orthorhombic ordered In₀.₇₅Al₀.₂₅As₀.₇₅Sb₀.₂₅ (Pmm2), at 0.5 GPa by N12-SX => volume 28.1 Å³ per atom
monoclinic HfTi₂GeO₈ (P2/m) by r2SCAN => volume 10.7 Å³ per atom
AlPS3Se (P1) by r2SCAN+rVV10 => volume 23.1 Å³ per atom
cubic CaPdAg₄ (F4̄3m) by LDA => volume 17.9 Å³ per atom
cubic PtAg₃ (Pm3̄m), -1% biaxial strain in the (111) plane by PBEsol => volume 15.9 Å³ per atom
hexagonal CsAlSi (P6̄m2) by SOGGA11-X => volume 32.6 Å³ per atom
orthorhombic IrGaS (Pmn2₁) by AM05 => volume 15.9 Å³ per atom
InAlB2N4 (Pm), -0.75% uniaxial strain along [001] by r2SCAN => volume 9.0 Å³ per atom
rhombohedral Cu₃VS₃Se (R3m) by r2SCAN+SOC => volume 20.0 Å³ per atom
rhombohedral ordered Ge₀.₂₅Si₀.₇₅ (R3̄), -0.5% uniaxial strain along [0001] by PBEsol => volume 18.5 Å³ per atom
tetragonal TaPt₂ (I4/mmm) by r2SCAN => volume 16.2 Å³ per atom [lab value: TaPt2 (Cmcm): volume 15.90 Å³/atom (diffraction)]
orthorhombic CaCu (Cmcm) by SevenNet-0 (machine-learned potential) => volume 23.8 Å³ per atom
HfIn3 (Fmmm) by HSE06 => volume 22.1 Å³ per atom
L12 Au₃Cu, -1% biaxial strain in the (110) plane by LDA => volume 15.2 Å³ per atom [lab value: unstrained Au3Cu (Pm-3m): volume 17.07 Å³/atom (diffraction)]
zinc-blende mercuric selenide (F4̄3m) by SCAN => volume 29.1 Å³ per atom [lab value: volume 28.07 Å³/atom (diffraction)]
tetragonal FePt₂Ni (P4/mmm), -1.5% uniaxial strain along [001] by EAM (force field) => volume 12.7 Å³ per atom
orthorhombic Ta₃MoC₄ (Pmmm) by HSE06 => volume 10.8 Å³ per atom
Ti3Cu2 (I4/mmm), at 2 GPa by PBEsol => volume 14.2 Å³ per atom
tetragonal ordered Cd₀.₅Zn₀.₅S (P4̄m2) by PET-MAD-S 1.6 (machine-learned potential) => volume 22.3 Å³ per atom
monoclinic Zr₂TiS₃H₃Br₃ (Cm) by PET-OMat-S+D3(BJ) (machine-learned potential) => volume 16.7 Å³ per atom
InBPSb (Pmm2) by HSE06 => volume 21.4 Å³ per atom
cubic IrRhZnGa (F4̄3m), +1.5% biaxial strain in the (110) plane by MACE-MPA-0 (machine-learned potential) => volume 14.1 Å³ per atom
Ca2Rh3Li (R-3m) by PBEsol => volume 17.3 Å³ per atom
monoclinic SnCl₂ (tin(II) chloride) (C2/m), -1.2% biaxial strain in the (100) plane by r2SCAN+rVV10 => volume 27.0 Å³ per atom [lab value: unstrained SnCl2 (Pnma): volume 26.49 Å³/atom (diffraction)]
Pt3Ag (P4/mmm) by r2SCAN => volume 15.7 Å³ per atom [lab value: Pt3Ag (Pm-3m): volume 14.83 Å³/atom (diffraction)]
hexagonal YAl₂ (yttrium dialuminide) (P6/mmm) by PBEsol => volume 20.4 Å³ per atom
orthorhombic TaNbRu (Fmm2) by HISS => volume 16.3 Å³ per atom
Be2RuH6 (Fm-3m) by r2SCAN+D3(BJ) => volume 6.0 Å³ per atom
Ag2CuSbSe4 (I-42m) by PET-OMat-S (machine-learned potential) => volume 26.5 Å³ per atom
orthorhombic C₂N₂ (ethanedinitrile) (Pbca), at 4 GPa by rVV10 => volume 12.8 Å³ per atom
monoclinic VCl₂ (vanadium dichloride) (C2/m) by r2SCAN+D3(BJ) => volume 21.1 Å³ per atom
trigonal Hg₂ZnSe₃ (P3m1), at 4 GPa by Stillinger-Weber (force field) => volume 24.6 Å³ per atom